DFT results

C2HgN2 (I-42d), at 2 GPa / r2SCAN+D3(BJ) / volume per atom 18 Å^3/atom [observed: C2HgN2 (I-42d) at ambient pressure: volume 20.90 Å³/atom (diffraction)]